Calculated properties

Calculations on Li2SnSSe2 (Imm2, No. 44) with PBEsol (remark: doubtful) yield a static k value of 8.6.
Calculations on ScNbO4 (F-43m, No. 216) with r²SCAN+D3(BJ)-ATM yield a static k value of 4.6.
Calculations on SrPb5Te6 (C2/m, No. 12) with PBEsol (remark: doubtful) yield a static k value of 93.1.
With PBEsol, we obtain for YTlSSe (P-6m2, No. 187) (-3.6% uniaxial strain along [0001], other dimensions held) a static k value of 19.4.
Calculations on CaHP (Pnma, No. 62) with r2SCAN (remark: doubtful) yield a static k value of 13.2.
Calculations on Mg2Zn2STe3 (Pmm2, No. 25) with r2SCAN yield a static k value of 9.1.
Calculations on Sc4In3N7 (R3m, No. 160) (-1.5% uniaxial strain along [0001]) with r2SCAN yield a static k value of 38.9.
With r2SCAN, we obtain for CsMgAuSe2 (Cmme, No. 67) a static k value of 8.9.
With r2SCAN, we obtain for Na4LiInO4 (C2, No. 5) a static k value of 7.7.
With r2SCAN, we obtain for Pb2Ti3O8 (C2/m, No. 12) (+1% biaxial strain in the (010) plane) a static k value of 63.5.
With PBEsol, we obtain for zircon-type HfSiO4 (+1% biaxial strain in the (001) plane) a static k value of 12.1. Measurements on unstrained HfSiO4 (I41/amd) find a static permittivity of 9.71 (powder, LCR meter at 1 MHz).
Calculations on BeO (P4_2/mnm, No. 136) (+3% biaxial strain in the (110) plane) with PBEsol yield a static k value of 7.5. In experiments on unstrained BeO (P63mc), the static permittivity is 6.9 (ceramic, at 1 MHz).